Crystal	Space group	System	Method	Remark	Result	observed
Ir₂Ni₆GeSi₇	No. 6	under biaxial strain of +0.5% in the (001) plane	GGA-PBEsol	-	theoretical band gap E_g 0.0 eV	-
SnTe₂	No. 227	under biaxial strain of +3% in the (001) plane	PET-MAD-S 1.6 (machine-learned potential)	-	atomic volume 35 Å³/atom	-
Zr₂VCN₂	No. 164	-	vdW-DF	doubtful	DOS near E_F (about ±0.2 eV) 0.469 states/eV per atom	-
Sr₂CuTl₂O₆	No. 64	under uniaxial strain of -2.4% in the [010] direction	GGA-PBEsol	-	longest Tl bond length in the first coordination shell 2.100 Å; average lateral strain 0.777 %	-
Gd₃Ru₂Ga	No. 227	-	PBE+U	-	atomic volume 22 Å³/atom	-
Y₅Si₃B	No. 193	-	PET-MAD-S 1.6 (machine-learned potential)	without LO-TO splitting	highest optical phonon frequency at Γ 414 cm-1	-
MnVAsSb	No. 156	-	r²SCAN	-	DOS near E_F (about ±0.2 eV) 0.561 states/eV per atom; average electron speed at the Fermi level 3.174 10⁵ m/s; spin polarisation of the electronic states near the Fermi level 19.91 %; largest single-site spin moment (m_max) 3.269 μ_B	-
Nd₂Mn₃Al₉	No. 63	-	GGA-PBE	-	atomic volume 18 Å³/atom	-
ZrS₂	-	two-dimensional structure, in-plane strain: +0.75%, biaxial	GFN1-xTB (tight binding)	-	lowest zone-centre optic mode frequency (negative when imaginary) 157.8 cm-1	-
Ca₂Ni₆P₅	No. 139	under 2 GPa pressure	revPBE	-	DOS near E_F (about ±0.4 eV) 0.546 states/eV per atom	-
TaS₄	No. 124	-	WC	-	atomic volume 18 Å³/atom	-
CoAgAl	No. 156	under biaxial strain of +2.4% in the (0001) plane	r²SCAN	-	atomic volume 15 Å³/atom	-
HfSn₃O₈	No. 65	under biaxial strain of -0.5% in the (001) plane	SevenNet-0 (machine-learned potential)	-	atomic volume 13 Å³/atom	-
4H-SiC	-	under biaxial strain of +1.5% in the (0001) plane	HSE06@PBE	-	theoretical band gap E_g 3.1 eV	unstrained SiC (4H polytype, P63mc): band gap = 3.26 eV
rock-salt NaF	Fm-3m	-1% biaxial strain in the (001) plane	GW (G₀W₀@PBE)	-	theoretical band gap E_g 11.0 eV	unstrained NaF (Fm-3m): band gap = 11.9 eV
delafossite PdCoO₂	No. 166	+2.4% strain along [11-20], no Poisson relaxation	GGA-PBE	-	strain-induced change in total energy 4.979 meV per atom; longitudinal stress in uniaxial tension (+) or compression (−) 6.575 GPa	-
LaScB₂Te₆	No. 148	-	AM05	doubtful: it includes the strain energy of another functional's geometry	E_form -0.3 eV per atom	-
Cd₃ZnS₃Se	No. 44	-	GGA-PBEsol	-	atomic volume 24 Å³/atom	-
LiPC₂O₆	No. 155	-	LDA	doubtful: it includes the strain energy of another functional's geometry	E_form -1.5 eV per atom	-
GaS	P63/mmc	started as wurtzite	PBE+D3(BJ)	doubtful	relative energy E_rel (reference: P63/mmc structure) 310.3 meV per atom	-
Ge₃Sn₃N₈	No. 6	-	MACE-MPA-0 (machine-learned potential)	-	atomic volume 15 Å³/atom	-
pyrite-type GeO₂	-	-	PET-OMat-S (machine-learned potential)	-	G_Hill 139.5 GPa; E_Hill 348.4 GPa; single-crystal elastic constant C11 414.2 GPa; single-crystal elastic constant C12 139.5 GPa; single-crystal elastic constant C44 141.0 GPa; Hill-averaged Poisson ratio 0.249	GeO2 (amorphous): shear modulus = 18 GPa, Poisson's ratio = 0.192; GeO2 (amorphous, glass): Young's modulus = 43.3 GPa
Ga₂Al₂AsSb₃	No. 160	-	r²SCAN	-	harmonic mean of the directional hole effective masses 0.137 m_0	-
SrPd2As2	I4/mmm	+3% biaxial strain in the (001) plane, other dimensions held	PET-OMat-S (machine-learned potential)	-	strain-induced change in total energy 17.58 meV per atom; direction-averaged in-plane stress σ_ip (positive for tension) 4.278 GPa	-